revPBE predicts that B2 CuZr has a formation energy from the elements of -0.12 eV/atom. DFT-PBE predicts that NbTiAl₁₀ [No. 149] has a formation energy from the elements of -0.20 eV/atom. DFT-PBEsol predicts that Cu3Au-type SnPt₃ has a formation energy from the elements of -0.40 eV/atom. As measured, SnPt3 (Pm-3m) has a formation enthalpy of -200 kJ/mol (give or take 0.022, at 298 K, by direct calorimetry). MACE-MPA-0 (machine-learned potential) gives HgCuC2O6 [R-3] a formation energy from the elements of -1.12 eV/atom. PET-OMat-S (machine-learned potential) predicts that PbSiSb₂ [No. 160] has a formation energy from the elements of 0.31 eV/atom. DFT-PBE gives SmMnP [No. 63] a formation energy from the elements of -0.75 eV/atom. PBE+D3(BJ) gives berlinite (aluminum phosphate) [No. 154] a formation energy from the elements of -2.59 eV/atom. In experiments on it, the formation enthalpy is -1692 kJ/mol (berlinite, 298 K). DFT-PBEsol predicts that sodium germanate [No. 36] has a formation energy from the elements of -1.85 eV/atom. MACE-MPA-0 (machine-learned potential) gives VTiSi₂ [No. 47] a formation energy from the elements of -0.42 eV/atom. rSCAN gives Pb₂TiZrO₆ [No. 123] (remark: doubtful: it includes the strain energy of another functional's geometry) a formation energy from the elements of -2.65 eV/atom. PBE+U gives AgMnAlF₆ [No. 102] a formation energy from the elements of -2.96 eV/atom. DFT-PBEsol gives Cu₂HgSiTe₄ [No. 39] a formation energy from the elements of -0.06 eV/atom. MACE-MPA-0 (machine-learned potential) predicts that Sr2HfGeO6 [Fm-3m] has a formation energy from the elements of -2.99 eV/atom. DFT-PBEsol predicts that a two-dimensional crystal of aluminum thiophosphate has a formation energy from the elements of -0.60 eV/atom. WC predicts that fluorite-type platinum dialuminide (remark: doubtful: it includes the strain energy of another functional's geometry) has a formation energy from the elements of -0.91 eV/atom. When PtAl2 (Fm-3m) is measured, the formation enthalpy is -252 kJ/mol (quoted from the de Boer and Pretorius compilations). PBE+D3(BJ) predicts that tin disulfide [No. 87] has a formation energy from the elements of -0.41 eV/atom. In experiments on SnS2 (berndtite, P-3m1), the formation enthalpy is -149.8 kJ/mol (298 K).